First-principles data

## polar orthorhombic (Pca21) HfO2 with Y on 6.25% of the cation sites and compensating vacancies on 1.56% of the O sites, (111) film at 0% biaxial strain, one quasi-random Hf30Y2O63 cell
r2SCAN results
remark: not checked against measurements
unit-cell edge length a: 5.256 Å
b-axis lattice constant: 5.048 Å
cell parameter c: 5.095 Å

## GaN (wurtzite), B content 8.33% of cation sites, (0001)-oriented film at +1% biaxial strain, single Ga44B4N48 special quasirandom structure
LDA results
remark: not checked against measurements
unit-cell edge length a: 3.132 Å
cell parameter c: 5.034 Å

## zinc and titanium co-doped AlN, hexagonal BN-like polymorph with planarity enforced, 4.17% and 4.17% of cation sites respectively, fully relaxed Al44Zn2Ti2N48 supercell, one special quasi-random structure
r2SCAN results
remark: not checked against measurements
unit-cell edge length a: 3.305 Å
cell parameter c: 4.171 Å

## zinc blende Ga0.75Sc0.25N doped with 8.33% La on the cation sites, fully relaxed Ga32Sc12La4N48 supercell, one special quasi-random structure
LDA results
remark: not checked against measurements
unit-cell edge length a: 4.624 Å

## Al0.67Sc0.33N (wurtzite), Ga content 8.33% of cation sites, (0001)-oriented film at -1% biaxial strain, single Al28Sc16Ga4N48 special quasirandom structure
r2SCAN+rVV10 results
remark: not checked against measurements
unit-cell edge length a: 3.233 Å
cell parameter c: 5.082 Å

## wz-GaN:Zn,Sn with 16.7% Zn and 16.7% Sn as percentages of all cation sites, fully relaxed Ga32Zn8Sn8N48 supercell, one special quasi-random structure
LDA results
remark: not checked against measurements
unit-cell edge length a: 3.216 Å
cell parameter c: 5.233 Å

## (Mg, O)-codoped Al0.67Sc0.33N in the layered hexagonal structure (buckling fixed at zero, 8.33% cation and 8.33% anion substitution, respectively), fully relaxed Al28Sc16Mg4N44O4 supercell, one special quasi-random structure
r2SCAN+rVV10 results
remark: not checked against measurements
unit-cell edge length a: 3.441 Å
cell parameter c: 4.307 Å

## B19 IrW, cell setting with b < a < c
r2SCAN results
lattice parameter along the a axis: 4.457 Å
cell length b: 2.767 Å
cell parameter along the c axis: 4.827 Å
lab value: a = 4.452, b = 2.76, c = 4.811 Å (on the paper's own axes)

## rutile TiO2 with 2 Te for Ti in 8 formula units, one quasi-random cell, stress-free, space group Cm, the ideal rutile cell's axes a ≤ b
r2SCAN+rVV10 results
remark: not checked against measurements
unit-cell edge length a: 4.677 Å
b-axis length: 4.677 Å
unit-cell edge length c: 3.090 Å
cell volume per formula unit: 33.79 Å3
max(abs(α − 90°), abs(β − 90°), abs(γ − 90°)): 0.2 degrees

## wurtzite GaN with Ca on 8.33% of the cation sites and Zr on 8.33% of the cation sites, stress-free, one quasi-random Ga40Ca4Zr4N48 cell
HSE06 results
remark: not checked against measurements
unit-cell edge length a: 3.274 Å
cell parameter c: 5.231 Å

## zinc blende Ga0.75Sc0.25N doped with 2.08% In on the cation sites, fully relaxed Ga35Sc12InN48 supercell, one special quasi-random structure
r2SCAN results
remark: not checked against measurements
unit-cell edge length a: 4.603 Å

## hexagonal In2Sr (P63/mmc)
r2SCAN results
lattice parameter along the a axis: 5.035 Å
cell parameter along the c axis: 8.144 Å